Calculated properties

compound; symmetry; case; measured; method; remark; result
Cs₂KRbPt₂C₄; #8; -; -; HSE; -; "a 14.17 Å; b 5.535 Å; length of lattice vector c 9.589 Å; density ρ 4.966 g/cm3; average distance from each atom to its closest neighbor 2.192 Å; angle between the a and c axes of the conventional cell 132.6 degrees"
Ba₂SbAsO₆; #225; -; -; GGA-PBEsol; -; mean atomic volume 13.9 Å³/atom
BaSrLaRuO₆; #146; -; -; HSE; not the ground state; "a 6.042 Å; length of lattice vector c 14.34 Å; density ρ 6.164 g/cm3; average distance from each atom to its closest neighbor 2.125 Å; shortest Ru–neighbor distance in the first coordination shell 1.949 Å; first-shell Ru bond distance (max.) 1.951 Å"
BeTe; F-43m; -1.2% biaxial strain in the (110) plane; unstrained BeTe (zincblende, F-43m): band gap = 2.7 eV; HSE12s; -; computed E_gap 2.50 eV
Hf₂GeN; #194; -; -; HSE03+SOC; -; electronic DOS in a window of about ±0.2 eV centered on the Fermi energy 0.315 states/eV per atom
CsAgBr2; P4/mmm; -; -; PET-OMAD-S (machine-learned potential); doubtful: the cell and its end members may not have kept one structure; AgBr–CsBr mixing energy (Fm3̄m endmembers as reference) 284.4 meV/atom
SrGdAu₂Ga₂; #164; -; -; MACE-MPA-0 (machine-learned potential); -; formation energy -0.74 eV atom⁻¹
In₂GaP₂As; #5; -; -; HSE; -; formation energy -0.38 eV atom⁻¹
Ti₃Cu; #123; -; -; r²SCAN; without LO-TO splitting; highest Γ-point phonon frequency 268 cm-1
AgIn₅S₄Se₄; #111; -; -; r²SCAN+D3(BJ)-ATM; -; mean atomic volume 27.0 Å³/atom
MgZn₅S₅Se; #8; -; -; HSE; -; computed E_gap 3.20 eV
Mg3Cu3S4Te2; P3m1; at 4 GPa; -; SCAN; -; electronic DOS in a window of about ±0.4 eV centered on the Fermi energy 0.520 states/eV per atom